compound	symmetry	system	functional	result	measured
K2VF7	Cmme	-	HSE06 hybrid DFT	calculated lowest direct bandgap 3.58 eV	-
Ti4AlGeC2	P-6m2	-	r2SCAN meta-GGA	calculated density 4.82 g/cc; E_hull (compound itself excluded from the hull) 17 meV/atom; cohesive energy (E_coh) 6.02 eV atom⁻¹; DOS at the Fermi level 0.38 per eV per atom	-
Zn2GaSbN4	I-4	element: Sb	PBEsol, harmonic	PBEsol rms displacement of Sb along one axis at 298 K 0.060 Å	-
LaAuSb2	P4/nmm	-	isotropic Eliashberg theory in PBEsol	isotropic Eliashberg Tc 0.8 K	superconducting temperature 0.64 K (in the charge-density-wave state, by resistivity, specific heat and susceptibility)